{"compound": "rock-salt GeSe", "space_group": "Fm-3m", "method": "MS2", "mean atomic volume [A^3/atom]": 21.6, "observed": "GeSe (Pnma): volume 22.57 Å³/atom (diffraction)"}
{"compound": "Si7C", "space_group": "P-43m", "method": "GGA-PBE", "mean atomic volume [A^3/atom]": 17.5}
{"compound": "CdMnSb2 (cadmium manganese antimonide)", "space_group": "P4/nmm", "method": "GGA-PBEsol", "mean atomic volume [A^3/atom]": 22.5}
{"compound": "Fe-Co-Ni compound Fe3Co2Ni", "space_group": "P-3m1", "system": "biaxial ε∥ = +2.25%, (0001) plane", "method": "PET-OMat-S (machine-learned potential)", "mean atomic volume [A^3/atom]": 11.8}
{"compound": "TaOS", "space_group": "Pmn21", "system": "at 1.5 GPa", "method": "PET-OMat-S (machine-learned potential)", "mean atomic volume [A^3/atom]": 15.5}
{"compound": "ZrBaPI", "space_group": "R3m", "method": "GGA-PBEsol", "mean atomic volume [A^3/atom]": 28.2}
{"compound": "TlCuZrS3 (thallium copper zirconium sulfide)", "space_group": "Cmcm", "method": "PET-OMat-S (machine-learned potential)", "mean atomic volume [A^3/atom]": 22.1}
{"compound": "ordered LiTa0.5Nb0.5O3", "space_group": "R-3", "system": "biaxial ε∥ = -2%, (0001) plane", "method": "PET-OMat-S (machine-learned potential)", "mean atomic volume [A^3/atom]": 10.7}